First-principles data

crystal, symmetry, system, functional, remark, result, measured
SrPbHfTiO6, "Pmm2, #25", "-3.6% [100] uniaxial strain, lateral dimensions fixed", PET-MAD-S 1.6 (machine-learned potential), -, strain energy per atom 16.17 meV atom⁻¹; tension-positive uniaxial stress -11.15 GPa, -
Hf3Si3N8, "P-6, #174", -, PBE, -, ρ 6.343 g cm⁻³; average nearest-neighbor distance ⟨dNN⟩ 1.836 Å; length of lattice vector a 8.360 Å; c-axis length 3.165 Å; average of the 4 shortest interatomic distances from the Hf site 2.028 Å, -
O3-NaNiO2, R-3m, -, LDA, -, DOS within ~0.2 eV of EF 0.561 states/eV per atom; mean Fermi speed 1.396 10⁵ m/s; spin polarisation of the electronic states near the Fermi level 99.05 %; highest spin moment of any atom 0.704 μ_B, "NaNiO2 (monoclinic Jahn-Teller distorted layered structure, C2/m): ordered moment 1 μB (powder, for Ni, neutron diffraction)"
TaIr3O8, Cmmm, -1.5% uniaxial strain along [001], PBE, -, cell volume per atom 11 Å3/atom, -
CuSe, P42/mmc, -, r2SCAN, without LO-TO splitting, highest optical phonon frequency at Γ 245 cm-1, "CuSe (hexagonal CuSe, P63/mmc): highest zone-centre phonon 262 cm⁻¹ (powder, micro-Raman spectroscopy)"
Ba2YTaF12, "C222, #21", under uniaxial strain of +2% in the [010] direction, PET-OMat-S (machine-learned potential), -, cell volume per atom 16 Å3/atom, -
Na2Te (sodium telluride), "P63/mmc, #194", -, PBEsol, -, cell volume per atom 27 Å3/atom, Na2Te (Fm-3m): volume 32.42 Å³/atom (diffraction)
Sc2Al, P63/mmc, -, PBE, -, formation energy -0.4 eV per atom, -
ThZn2, "P6/mmm, #191", -, PET-MAD-S 1.6 (machine-learned potential), -, lowest zone-center optical phonon frequency (negative if imaginary) 98.12 cm-1, -
BaSrTi2O6 (BST50), "I4mm, #107", -2.4% isotropic strain within the (001) plane, PBEsol, -, conduction-band effective mass 0.57 m_e, -
BiSb, R3m, +4.5% uniaxial strain along [0001], LDA, without LO-TO splitting, highest optical phonon frequency at Γ 129 cm-1, -
AlGaP2Se8, "C2, #5", -, MACE-MPA-0+D3(BJ) (machine-learned potential), without LO-TO splitting, highest optical phonon frequency at Γ 396 cm-1, -
CuGaO2, R3m, -, PBE, -, formation energy -1.1 eV per atom, -
Cs3YBr6, "Fm-3m, #225", -, MS2, doubtful, directionally averaged hole effective mass (harmonic mean) 2.792 m_e, -
MoSSe, -, "sheet, +3% biaxial strain in its plane", Stillinger-Weber (force field), without LO-TO splitting, highest optical phonon frequency at Γ 478 cm-1, -
awaruite (FeNi3), -, -, PBEsol, -, magnetization M 1.2 μB per atom, "saturation moment per atom 1.2 μB (Cu3Au type, ordered, approximate)"